| crystal | space group | case | functional | remark | result | measured |
|---|---|---|---|---|---|---|
| (11-20)-oriented ordered Ge0.25Si0.75 surface | R3m | slab thickness 3.9 Å, H-passivated | HSE06@PBE | - | calculated bandgap 2.85 eV | - |
| ZnSn3Te4 | Pm-3m | - | PBEsol | doubtful | electronic DOS in a window of about ±0.4 eV centered on the Fermi energy 0.199 states/eV per atom | - |
| ZrTiGe2 | Amm2 | - | PBE | - | minimum optical phonon frequency ω_min at the Γ point (imaginary modes negative) 50.56 cm⁻¹ | - |
| L12 Pd3Pt | Pm-3m | - | SevenNet-0 (machine-learned potential) | - | Debye temperature from elastic constants 247.2 K | - |
| Ni2Fe | I4/mmm | - | r²SCAN | - | electronic DOS in a window of about ±0.4 eV centered on the Fermi energy 0.770 states/eV per atom; spin polarization near the Fermi level -58.15 %; maximum atom-resolved spin moment 2.978 μ_B | - |
| (11-20)-oriented ZnCdSeTe surface | P3m1 | 8.5 Å slab | PBEsol | - | surface energy per unit area 0.15 J/m2 | - |
| ordered W0.75Mo0.25Te2 | Pm | neutral vacancy on the tellurium sublattice (V_Te) (site 1 of 8), 24-atom supercell, referenced to the pure elements | PBE+D3(BJ) | - | defect formation energy 2.53 eV | - |
| (11-20)-oriented ordered Cd0.8Hg0.2S surface | R3m | 6.2 Å slab | PBEsol+D3(BJ) | - | E_vac − E_CBM 3.92 eV | - |
| Cd3SSeTe | P3m1 | (11-20) surface, 4.4 Å film | PBE+D3(BJ) | doubtful: it includes the strain energy of another functional's geometry | surface energy per unit area 0.42 J/m2 | - |
| γ-silicon nitride | - | - | HSE06@PBE | - | calculated bandgap 4.73 eV | band gap 5.05 eV |
| Mo5WTaP7 | P3m1 | neutral tantalum on the phosphorus site (Ta_P) (site 3 of 7), 42-atom simulation cell | PBE | - | mean outward relaxation of the nearest neighbours around the defect 0.197 Å; maximum displacement of a host atom from its unrelaxed position 0.381 Å | - |
| BiSb | R3m | (11-20) surface, 6.6 Å film | PBE+D3(BJ) | - | ionisation energy 4.42 eV | - |
| ordered AlAs0.5Sb0.5 | P-4m2 | arsenic-site phosphorus (P_As), 1-in-8 replacement | HSE06@PBE | - | calculated widest gap in the density of states around E_F 1.286 eV; calculated energy separation between the highest filled and lowest empty states 1.286 eV | - |
| Hf2CH | R-3m | - | PBEsol | - | unit-cell edge length a 3.270 Å; cell parameter along the c axis 15.45 Å | - |
| WNbGe2Si2 | C2/m | - | r²SCAN | - | electronic DOS in a window of about ±0.2 eV centered on the Fermi energy 0.244 states/eV per atom | - |
| (11-20)-oriented ordered LiCl0.75Br0.25 surface | R-3m | 9.3 Å slab | HSE06 | - | calculated bandgap 5.69 eV | - |
| bismuth oxysulfide (Bi2O2S) | P-3m1 | neutral vacancy on the bismuth sublattice (V_Bi), 30-atom simulation cell | PBE+D3(BJ) | - | calculated widest gap in the density of states around E_F 1.823 eV; calculated energy separation between the highest filled and lowest empty states 0.000 eV | - |
| ScGa2InO6 | Cm | - | MACE-MPA-0 (machine-learned potential) | doubtful: it relaxed to a cell whose proportions differ from the given one's by over 8% | V/N 12.4 Å3/atom | - |
| (010)-oriented Si3CSn2 surface | Imm2 | 11.8 Å slab | PBEsol | doubtful | electronic DOS in a window of about ±0.2 eV centered on the Fermi energy 0.232 states/eV per atom | - |
| ordered In0.5Al0.5N | P3m1 | aluminum-site iron (Fe_Al), (0001) biaxial strain ε_∥ = +1.6% (ordered-cell indexing), 1 of 9 sublattice sites | PW91 | - | total magnetization of the cell 5 μ_B; maximum atom-resolved spin moment 3.868 μ_B | - |
| ordered Ba0.5Ca0.5Sb2 | Pm | antimony-site cadmium (Cd_Sb) (site 4 of 4), 1-in-16 replacement | PW91 | doubtful: it includes the strain energy of another functional's geometry | energy of substitution 0.18 eV | - |
| rutile stannic oxide | - | neutral vacancy on the oxygen sublattice (V_O), O-rich chemical potentials, 24 atoms per supercell, biaxial ε_∥ = +3% in (001) | PBE | doubtful: it includes the strain energy of another functional's geometry | defect formation energy 3.46 eV | - |
| β-gallium(II) sulfide | P6_3/mmc | nanosheet, N = 3 layers | PET-OMAD-S+D3(BJ) (machine-learned potential) | - | cleavage energy E_cl 0.45 J/m2 | - |
| tetrataenite (FeNi) | - | - | PET-OMat-S (machine-learned potential) | - | V/N 11.2 Å3/atom | volume 11.49 Å³/atom (diffraction) |
| ordered CoGe0.25Si0.75 | R3 | neutral silicon on the germanium site (Si_Ge), 32-atom simulation cell | PBE | - | calculated energy separation between the highest filled and lowest empty states 0.000 eV | - |
| (110)-oriented rock-salt aluminum nitride surface | - | 15.7 Å slab | HSE06 | - | calculated bandgap 2.48 eV | bulk AlN (wurtzite, P63mc): band gap 6.23 eV |
| B2 GaNi | - | - | PBE | - | unit-cell edge length a 2.918 Å | a = 2.89 Å (CsCl type) |
| calcium digermanide (CaGe2) | P6_3mc | (10-10) facet, 3.5 Å slab | PBEsol | - | surface energy per unit area 0.88 J/m2 | - |
| Zn15P2S13 | Cm | middle pair | r²SCAN | doubtful | defect pairing energy (negative when pairing is favourable) -0.070 eV | - |
| delafossite AgLuO2 | - | silver-site manganese (Mn_Ag), 1-in-7 replacement | r²SCAN | doubtful: it includes the strain energy of another functional's geometry | energy of substitution -0.92 eV | - |
| SmSI-type hafnium nitride chloride | - | neutral nitrogen self-interstitial (N_i), 24-atom supercell, +1.6% in-plane biaxial strain, (0001)-oriented in the ordered crystal's frame | PBE+D3(BJ) | - | total magnetization of the cell 1 μ_B; maximum atom-resolved spin moment 0.320 μ_B | - |
| Na4SeSO8 | F222 | - | PBE | - | V/N 13.9 Å3/atom | - |